BLYP run on intermetallic Ti3Pt4 (I4/mmm), ε_[100] = +1.6%, uniaxial finished: density of states N(E) averaged over approximately E_F ± 0.2 eV = 0.788 states/eV per atom
r2SCAN+D4 run on CdAs2 (I4122), -0.75% uniaxial strain along [110] finished: theoretical minimum direct band gap = 1.169 eV
GGA-PBEsol run on Pb4GeSe3Te2 (R3m) finished: lowest zone-center optical phonon frequency (negative if imaginary) = -46.60 1/cm
PET-OMAD-S (machine-learned potential) run on barium zinc oxide (Cmcm), +1% biaxial strain parallel to (010) finished: V/N = 15 Å³ per atom; vs experiment: unstrained BaZnO2 (P3121): volume 16.84 Å³/atom (diffraction)
WC run on Ni2Co2AsP (Imma) (remark: doubtful: it includes the strain energy of another functional's geometry) finished: enthalpy of mixing ΔH_mix from the P4/nmm end members CoNiP and CoNiAs = 12.84 meV/atom
HSE run on intermetallic Sr4Zn (I4/mmm) finished: theoretical band-gap energy = 0.0 eV
HSE run on ScInSSe (R3m) finished: theoretical band-gap energy = 0.5 eV
GGA-PBEsol run on lanthanum molybdenum nitride LaMoN3 (Pmc2_1), ε_[010] = +0.8%, uniaxial finished: theoretical minimum direct band gap = 1.026 eV
optB86b-vdW run on In4GaNSb4 (R3m) (remark: doubtful: it includes the strain energy of another functional's geometry) finished: ΔE_f = 0.1 eV/atom
SCAN+rVV10 run on intermetallic LaAgCuGa3 (P-6m2) finished: density of states N(E) averaged over approximately E_F ± 0.2 eV = 0.289 states/eV per atom
HSE run on Ge2Si (I41/amd), +2% biaxial strain in the (110) plane, other dimensions held finished: theoretical minimum direct band gap = 1.086 eV
rev-vdW-DF2 run on Pt2SSe2Te (P3m1) finished: V/N = 23 Å³ per atom
B1WC run on PtNaPS4 (I4/mcm) finished: theoretical minimum direct band gap = 2.834 eV
PET-OMat-S (machine-learned potential) run on KPN2 (Fd-3m) finished: V/N = 13 Å³ per atom
PBEsol+D3 run on silver bismuth fluoride AgBiF4 (I4_1/amd) finished: ΔE_f = -2.0 eV/atom
DFT-LDA run on Lu2S2Te (Immm) finished: theoretical band-gap energy = 1.5 eV
r2SCAN+D3(BJ) run on In3Ga4P6As (R3m) finished: theoretical band-gap energy = 1.2 eV
GGA-PBEsol run on InPS3 (Immm) finished: v_t (polycrystal) = 1.898 km s⁻¹, θ_D from elastic constants = 221.5 K
r2SCAN+D4 run on beta-gallium monoselenide finished: V/N = 25 Å³ per atom; vs experiment: volume 24.24 Å³/atom (diffraction)
HSE run on intermetallic V2Ru3In (P4/mmm) finished: lowest zone-center optical phonon frequency (negative if imaginary) = 93.27 1/cm
PET-OMAD-S (machine-learned potential) run on sodium silver zirconium selenide NaAg3ZrSe4 (P-43m), -2% biaxial strain parallel to (111) finished: strain energy per atom = 1.699 meV/atom, average in-plane stress (σ_xx + σ_yy)/2 (tensile > 0) = -0.519 GPa
GGA-PBEsol run on KHI2 (C2/c) (remark: without LO-TO splitting) finished: ω_max(Γ) = 1002 1/cm
MACE-MPA-0 (machine-learned potential) run on magnesium palladium oxide Mg2PdO4 (Cmmm) finished: G_H = 54.84 GPa, E_Hill = 139.8 GPa, ν_VRH = 0.274, polycrystalline longitudinal elastic wave velocity v_l = 6.218 km s⁻¹, v_t (polycrystal) = 3.469 km s⁻¹, θ_D from elastic constants = 510.9 K
PET-OMAD-S (machine-learned potential) run on Ge3Si2 (R-3m), +4.5% biaxial strain in the (0001) plane, other dimensions held finished: strain energy per atom = 44.93 meV/atom, average in-plane stress (σ_xx + σ_yy)/2 (tensile > 0) = 6.695 GPa
GGA-PBEsol run on strontium calcium iridium silicide SrCaIr2Si2 (P4mm) finished: density of states N(E) averaged over approximately E_F ± 0.2 eV = 0.543 states/eV per atom, G_H = 44.05 GPa, E_Hill = 103.7 GPa, stiffness matrix element C11 = 193.7 GPa, stiffness matrix element C12 = 67.53 GPa, stiffness matrix element C13 = 32.44 GPa
GGA-PBEsol run on AlGaNSb (P3m1) finished: ΔE_f = -0.4 eV/atom
HSE run on dimagnesium silicate (P-3m1), +0.5% biaxial strain parallel to (0001) finished: theoretical band-gap energy = 6.6 eV; vs experiment: unstrained Mg2SiO4 (forsterite, Pnma): band gap 8.7 eV (300 K, normal-incidence specular reflectance)
r²SCAN run on intermetallic HfMnAu4 (C2/m) (remark: without LO-TO splitting) finished: ω_max(Γ) = 184 1/cm
DFT-LDA run on PbCd3Se2Te2 (Cm) finished: V/N = 30 Å³ per atom
GGA-PBEsol run on famatinite-type Cu3AsSe4, ε_[001] = +0.8%, uniaxial finished: lowest zone-center optical phonon frequency (negative if imaginary) = 62.40 1/cm
GGA-PBEsol run on PtPdCu2 (Fm-3m) finished: D_calc = 13.59 g/cc, average nearest-neighbor distance ⟨d_NN⟩ = 2.571 Å, unit cell dimension a = 5.939 Å, average of the 8 shortest interatomic distances from the Pd site = 2.571 Å
GGA-PBEsol run on R-Nb2O5 (C2/m), -3% uniaxial strain along [001] finished: strain energy per atom = 10.47 meV/atom, uniaxial tensile stress (negative in compression) = -8.555 GPa